First-principles data

fluorite CdF2 (Fm-3m)
functional: optB86b-vdW
bulk modulus B: 105 GPa
expt.: bulk modulus = 105.4 GPa (fluorite, 295 K, adiabatic, ultrasonic pulse)

ReB4 (P63/mmc)
functional: PBE0
bulk modulus B: 337 GPa

defect chalcopyrite CdGa2S4 (I-4)
functional: HSE06+D3
theoretical direct band gap: 3.44 eV
expt.: smallest direct gap = 3.25 eV (thiogallate, 300 K, forbidden transition, optical)

half-Heusler MnPtSn (F-43m)
functional: r²SCAN, corrected for spin-orbit coupling
ΔE_f: -0.54 eV atom⁻¹

cubic germanium(II) telluride (Fm-3m)
functional: RPBE
high-frequency dielectric constant: 69.1
expt.: GeTe (R3m): electronic permittivity = 36 (295 K)

CeN (Fm-3m)
functional: HSEsol
a: 5.130 Å
expt.: a = 5.021 Å (B1)

TaFe2 (P63/mmc)
functional: PET-OMATPES (a learned potential that was trained on r²SCAN), at its own relaxed structure and not DFT's
ΔE_f: -0.07 eV atom⁻¹
expt.: formation enthalpy = -57.8 kJ/mol

magnesium aluminium oxide spinel
functional: revTPSS
sound velocity, longitudinal: 9.55 km/s
S-wave velocity V_S: 5.29 km/s
Debye temp.: 813 K
expt.: longitudinal speed of sound = 9.93 km/s (spinel), transverse speed of sound = 5470 m/s, or 5.47 km/s (spinel, average value), Debye temperature = 887 K (spinel, from elastic constants)

sphalerite-type cadmium(II) selenide
functional: revTPSS
bulk modulus B: 48 GPa
expt.: CdSe (P63mc): bulk modulus = 55 GPa

strontium indium oxide (Pnma)
functional: DFT-PBEsol
volume: 13.2 Å³/atom
expt.: volume = 13.10 Å³/atom (diffraction)

Hg3Se2Br2 (C2/m)
functional: DFT-r2SCAN
theoretical bandgap: 1.78 eV
expt.: band gap = 2.22 eV (direct)

RbSc(SeO3)2 (P6_3mc)
functional: r²SCAN+D4
ΔE_f: -1.92 eV atom⁻¹

perovskite potassium trifluorocuprate(II) (I4/mcm)
functional: HSEsol
volume: 13.2 Å³/atom
expt.: volume = 13.49 Å³/atom (diffraction)

tetragonal pentatantalum trisilicide
functional: AM05
volume: 15.6 Å³/atom
expt.: volume = 15.76 Å³/atom (diffraction)

LiLuF4 (I41/a)
functional: r²SCAN+D4
ΔE_f: -4.04 eV atom⁻¹

inverse spinel cobalt gallate (Imma)
functional: optB86b-vdW
volume: 10.3 Å³/atom

alpha-tungsten monoboride
functional: HSEsol
ΔE_f: -0.42 eV atom⁻¹
expt.: formation enthalpy = -71.1 kJ/mol (tetragonal, 298 K)

K2Sn2S5 (C2/c), lattice parameters and atomic positions from r2SCAN+rVV10
functional: G0W0@PBE
theoretical direct band gap: 2.76 eV

ErPO4 (I41/amd)
functional: PBE0
a: 6.852 Å
c-axis lattice parameter: 5.963 Å
expt.: a = 6.863, c = 6.007 Å (zircon)

haydeeite (Cu3Mg(OH)6Cl2)
functional: vdW-DF2
net spin moment: 0.06 μB/atom

La2O2(SO4) (C2/c)
functional: DFT (LDA)
sound velocity, longitudinal: 5.70 km/s
S-wave velocity V_S: 2.83 km/s
Debye temp.: 400 K
expt.: Debye temperature = 360 K (powder, calorimetric, common value for Y, La and Eu compounds, +/-50 K, heat-pulse calorimetry)

Fe2(SeO3)3 (P63/m)
functional: BEEF-vdW
ΔE_f: -0.92 eV atom⁻¹
expt.: Fe2(SeO3)3 (phase not stated): formation enthalpy = -1706.2 kJ/mol (298 K)

Ni3Sn-type lanthanum trialuminide
functional: r²SCAN+D4
volume: 22.2 Å³/atom

C15 HfV2
functional: DFT (LDA)
elastic tensor component C33: 187 GPa
elastic tensor component C44: 7.2 GPa
elastic tensor component C66: 7.2 GPa
expt.: C44 = 17 GPa (Laves C15, 200 K)